compound & space group & system & method & remark & volume per atom [Å³ per atom] & experiment \\
\hline
C6H12CuN2O8 & P-1, No. 2 & - & rVV10 & - & 8.9 & volume 9.14 Å³/atom (100 K, diffraction) \\
Al2CoMn2B2 & Cmmm, No. 65 & - & SevenNet-0 (machine-learned potential) & doubtful: it relaxed to a cell whose proportions differ from the given one's by over 8% & 9.9 & - \\
Sn3SeTe2 & C2/c, No. 15 & - & PBEsol & - & 29.5 & - \\
VRbCs2F6 & P-1, No. 2 & - & PBE+U & - & 20.9 & - \\
CaMgGe & P-62m & - & r2SCAN & - & 23.0 & - \\
HfYSb & P4/nmm, No. 129 & - & PBEsol & - & 24.2 & - \\
RuCrMo2N4 & P-3m1, No. 164 & 9% unlike-species pairs, P-3m1 ordering & r2SCAN & - & 9.6 & - \\
Fe2AgGa3 & P4/mmm & no spin & r2SCAN & - & 13.3 & - \\
andalusite (Al2SiO5) & - & at p = 4 GPa & r2SCAN & - & 10.4 & Al2SiO5 (Pnnm) at ambient pressure: volume 10.69 Å³/atom (diffraction) \\
Pb2ZnWO6 & I4/m & - & PBEsol & - & 12.6 & - \\
Ni3CoSi4 & Pmc2_1, No. 26 & (001)-plane biaxial strain: -1.5% & SevenNet-l3i5 (machine-learned potential) & - & 11.9 & - \\
VZrS2 & Pmma, No. 51 & - & r2SCAN & - & 16.7 & - \\
RuCaSrBaO6 & F-43m, No. 216 & - & HSE06 & not the ground state & 14.1 & - \\
ordered Hf0.75Ti0.25P & P-6m2, No. 187 & - & PBEsol & - & 16.9 & - \\
HfAgScSe4 & Imma, No. 74 & - & PET-OMat-S (machine-learned potential) & - & 25.5 & - \\
AuAgNa2Te2 & Ama2, No. 40 & - & PET-OMat-S (machine-learned potential) & - & 27.6 & - \\
CoNi3Cu4 & P-4m2 & - & PBEsol & - & 10.8 & - \\
Fe8Zr2SiGe3 & Amm2, No. 38 & nonmagnetic calculation & HISS & - & 12.5 & - \\
Au5Pt & C2/m, No. 12 & - & r2SCAN & - & 17.1 & - \\
Pb2SnZn6Sc6 & C2/m, No. 12 & at p = 9 GPa & r2SCAN & - & 17.9 & - \\
Ge5Si2 & R3m & at 6 GPa & Tersoff (force field) & - & 20.5 & - \\
Al2V3C2N3 & R3m, No. 160 & (10-10)-plane biaxial strain: -3% & MACE-MPA-0 (machine-learned potential) & - & 8.6 & - \\
Ag5FCl4 & I4/mmm & +2.4% biaxial strain in the (001) plane & r2SCAN & - & 21.9 & - \\
CsB3S5 & P1, No. 1 & uniaxially strained by +1.5% along [100] & r2SCAN & - & 23.9 & - \\
zirconium monotelluride (ZrTe) & P6_3mc, No. 186 & - & r2SCAN & - & 28.8 & ZrTe (P-6m2): volume 23.63 Å³/atom (diffraction) \\
Sc2LuLa3O9 & P3m1, No. 156 & - & MACE-MPA-0 (machine-learned potential) & - & 14.2 & - \\
La2PdAs2 & P63/mmc & - & r2SCAN-L & - & 25.4 & - \\
Co7Ge & Pmm2, No. 25 & - & r2SCAN & - & 11.0 & - \\
CsCl-type cobalt monosilicide & Pm-3m, No. 221 & uniaxially strained by +1% along [111] & r2SCAN & - & 10.7 & - \\
FeMnGe & Pmmn, No. 59 & - & MACE-MPA-0 (machine-learned potential) & - & 13.4 & - \\
ordered RuGe0.5Si0.5 & P2_1, No. 4 & - & MACE-MPA-0 (machine-learned potential) & - & 13.9 & - \\
C14H14N4O6 & P-1, No. 2 & at p = 4.5 GPa & HSE06+D3(BJ) & - & 7.6 & C14H14N4O6 (P-1) at ambient pressure: volume 9.09 Å³/atom (100 K, diffraction) \\